Simulation summary

Pd<sub>4</sub>Ni<sub>2</sub>Ge<sub>2</sub>Si(010) (space group #38) (5.4 Å thick layer) was studied in r2SCAN meta-GGA, where its work function Φ equals 4.65 eV.
Within r2SCAN+rVV10+SOC, HfV<sub>6</sub>Sn<sub>6</sub>(10-11) (space group #191) (8.3 Å thick layer) (remark: doubtful: it includes the strain energy of another functional's geometry) is found to have a surface formation energy of 1.72 J m⁻².
Within GGA-PBEsol, Mn<sub>3</sub>CrPt<sub>12</sub> (space group #229) is found to have a v<sub>t</sub> (polycrystal) of 2.354 km s⁻¹ and a Θ<sub>D</sub> (elastic) of 322.0 K.
Within HSE06 hybrid DFT, a neutral P vacancy in MgGeP2 (space group P-4m2) (32-atom cell, from the pure elements) (remark: doubtful: it includes the strain energy of another functional's geometry) is found to have a formation energy E<sub>f</sub> of 2.01 eV.
BaMg<sub>2</sub>AgZn(100) (space group #107) (6.8 Å thick layer) was studied in rev-vdW-DF2 (remark: doubtful), where its density of electronic states g(E) within roughly 0.2 eV on either side of the Fermi level equals 0.733 states/eV per atom.
Si on the Ge site (site 1 of 5) in Ti<sub>4</sub>GaGe<sub>7</sub> (space group #5) (sublattice concentration 1/28) was studied in r2SCAN+rVV10+SOC (remark: doubtful: it includes the strain energy of another functional's geometry), where its substitution energy E<sub>sub</sub> equals -0.06 eV.
ZrCuGe (space group #129) was studied in GGA-PBEsol, where its density of electronic states g(E) within roughly 0.4 eV on either side of the Fermi level equals 0.397 states/eV per atom.
Within DFT-LDA, Cu substituting for Ni in V2NiSi2 (space group C2/m) (1 in 6) (remark: doubtful: it includes the strain energy of another functional's geometry) is found to have a substitution energy E<sub>sub</sub> of 1.04 eV.
Rh2Co5RuNi4 (space group Cm) was studied in HSE06 hybrid DFT (remark: doubtful: it includes the strain energy of another functional's geometry), where its energy of mixing ΔE<sub>mix</sub> (reference states: RhCo<sub>3</sub>Ni<sub>2</sub> and RhRu<sub>3</sub>Ni<sub>2</sub>, both in space group Amm2) equals -52.37 meV per atom.
In experiments on AgAsO3 (Pca21), the volume is 13.57 Å³/atom (diffraction). AgAsO<sub>3</sub> (space group #148) was studied in GGA-PBEsol, where its mean atomic volume equals 11.9 Å3/atom.
Zr<sub>2</sub>TaSiC<sub>4</sub> (space group #156) was studied in GGA-PBEsol (remark: without LO-TO splitting), where its ω<sub>max</sub>(Γ) equals 753 1/cm.
NbPtSi(001) (space group #62) (14.7 Å thick layer) was studied in r2SCAN+rVV10 (remark: doubtful: it includes the strain energy of another functional's geometry), where its surface formation energy equals 2.63 J m⁻².
A neutral Cd vacancy (site 2 of 2) in Mg3Cd2Zn3O8 (space group Pm) (32-atom cell) was studied in r2SCAN meta-GGA, where its mean radial displacement of the defect's first coordination shell (positive outward) equals 0.134 Å and its largest host-atom relaxation distance equals 0.180 Å.
PtPd3Ni4 (space group I4/mmm) was studied in SOGGA, where its computed band gap E<sub>g</sub> equals 0.00 eV.
Within rev-vdW-DF2, Hf2SeSTe2 (space group C2/m) is found to have an energy of mixing ΔE<sub>mix</sub> (reference states: HfSTe and HfSeTe, both in space group P2/m) of 2.646 meV per atom.
A neutral missing Sb atom (site 2 of 7) in GaAl<sub>6</sub>Sb<sub>7</sub> (space group #160) (42-atom supercell, referenced to the pure elements) was studied in PET-OMat-S (machine-learned potential), where its formation energy E<sub>f</sub> equals 3.22 eV.
A neutral missing Sb atom (site 3 of 4) in Zr<sub>3</sub>Pd<sub>4</sub>Sb<sub>4</sub> (space group #1) (33-atom simulation cell) was studied in GGA-PBEsol, where its density of electronic states g(E) within roughly 0.4 eV on either side of the Fermi level equals 0.442 states/eV per atom.
Ba<sub>3</sub>LaAg<sub>4</sub> (space group #123) was studied in MACE-MPA-0 (machine-learned potential), where its compression modulus equals 25 GPa.
Within r2SCAN+SOC, ZrTaC(110) (space group #12) (12.1 Å thick layer) is found to have a density of electronic states g(E) within roughly 0.2 eV on either side of the Fermi level of 0.662 states/eV per atom.
Within r2SCAN meta-GGA, Ti<sub>7</sub>As<sub>2</sub>S<sub>2</sub> (space group #44) is found to have a density of electronic states g(E) within roughly 0.4 eV on either side of the Fermi level of 0.619 states/eV per atom.
The (11-20) surface of LaHfGe3 (space group P63/mmc) (9.6 Å film) was studied in r2SCAN meta-GGA, where its mean nearest-neighbour (NN) spacing equals 2.672 Å, its extent of the slab's atomic coordinates along the surface normal equals 9.046 Å and its min. internuclear distance equals 2.502 Å.
A neutral Cd-on-Zn antisite (site 1 of 2) in MgCdZn2Te4 (space group I-4) (40-atom cell) was studied in DSH, where its computed width of the largest electronic gap close to E<sub>F</sub> equals 2.713 eV and its computed energy gap between occupied and unoccupied states equals 2.713 eV.
Within r2SCAN meta-GGA, Y<sub>3</sub>In<sub>3</sub>Se<sub>2</sub>S<sub>4</sub> (space group #1) is found to have a highest phonon frequency at q = 0 for the cell used in the calculation of 269.0 1/cm, a ν<sub>VRH</sub> of 0.237, a longitudinal sound velocity v<sub>l</sub> (polycrystalline) of 2.855 km s⁻¹, a v<sub>t</sub> (polycrystal) of 1.677 km s⁻¹ and a Θ<sub>D</sub> (elastic) of 181.8 K.
Within vdW-DF-cx, delta′-Ti2N (space group I41/amd) is found to have a density of electronic states g(E) within roughly 0.4 eV on either side of the Fermi level of 0.491 states/eV per atom.